compound	symmetry	functional	max. atomic spin moment m_s [Bohr magnetons]	experimental value
CoF2	P42/mnm	DFT-PBE	2.647	ordered moment 2.57 μB (for Co, at a low temperature)